Calculated properties

At the r2SCAN level, MnP-type PdSi in Pnma (at 3 GPa) shows an incompressibility of 180 GPa.
At the r2SCAN+SOC level, HgSnBi2 in Pm-3m, No. 221 shows a D(E) averaged from about 0.4 eV below to about 0.4 eV above E_F of 0.497 states/eV per atom.
At the AM05 level, PbLa3Te4 in Cmmm, No. 65 (remark: doubtful: it includes the strain energy of another functional's geometry) shows a ΔE_f of -1.20 eV/atom.
According to PBEsol, Co2NiAl4 in R-3m, No. 166 has an elastic stiffness constant C33 of 266.0 GPa, an elastic stiffness constant C44 of 90.05 GPa, a Hill-averaged Poisson ratio of 0.248, a longitudinal sound velocity v_l (polycrystalline) of 7.280 km/s, a polycrystalline transverse sound velocity of 4.216 km/s and a Debye temperature from elastic constants of 597.3 K.
According to PET-OMat-S+D3(BJ) (machine-learned potential), ZrSn2S6 in P-31c, No. 163 has a cell volume per atom of 22.5 Å³ per atom.
According to SOGGA11, Ruddlesden-Popper Sr2TiO4 in I4/mmm (+4.5% shear strain between [110] and [001]) (remark: doubtful) has an effective mass of electrons of 0.68 mₑ.
According to GFN1-xTB (tight binding), hcp Ru in P63/mmc (+1.6% biaxial strain in the (0001) plane) has a strain-induced change in total energy of 10.27 meV atom⁻¹ and an average of the two in-plane principal stresses (tension taken as positive) of 6.735 GPa.
According to MACE-MPA-0 (machine-learned potential), Ag5Zn2 in I4/mmm, No. 139 has an elastic stiffness constant C44 of 37.24 GPa, a Hill-averaged Poisson ratio of 0.362, a longitudinal sound velocity v_l (polycrystalline) of 3.417 km/s, a polycrystalline transverse sound velocity of 1.589 km/s and a Debye temperature from elastic constants of 207.1 K.
According to SevenNet-l3i5+D3(BJ) (machine-learned potential), LaFI2 in P6_3/mmc, No. 194 has a ΔE_f of -2.70 eV/atom.
At the r2SCAN level, copper zinc tin sulfide (Cu2ZnSnS4) in Pm, No. 6 shows a cell volume per atom of 19.9 Å³ per atom. Experimentally, Cu2ZnSnS4 (I-4) has a volume of 20.02 Å³/atom (293 K, diffraction).
At the r2SCAN level, Co3Zn2Si in P-3m1, No. 164 shows a density of 8.475 g/cc, an avg. NN distance r_NN of 2.396 Å, a length of lattice vector a of 3.947 Å, a unit-cell edge length c of 4.873 Å and an average nearest-neighbor distance at the 8-coordinate Si site of 2.404 Å.
According to r2SCAN, Pd9NiIn2 in P4/mmm, No. 123 has a magnetic moment per atom of 0.16 Bohr magnetons per atom.
According to PBEsol, CrPt3 in P6_3/mmc, No. 194 (spins parallel) has a cell volume per atom of 14.4 Å³ per atom. When CrPt3 (Pm-3m) is measured, the volume is 14.52 Å³/atom (diffraction).
According to r2SCAN, ScZrCoSi2 in C2/m, No. 12 has a ΔE_f of -0.88 eV/atom.
At the r2SCAN+D3(BJ) level, GeAsSe in Pnna, No. 52 (+1.5% uniaxial strain along [100]) shows a cell volume per atom of 25.7 Å³ per atom. In experiments on unstrained GeAsSe (Pnna), the volume is 24.94 Å³/atom (diffraction).
At the LDA level, LaMnNP in P4/nmm (remark: doubtful) shows a cell volume per atom of 14.1 Å³ per atom.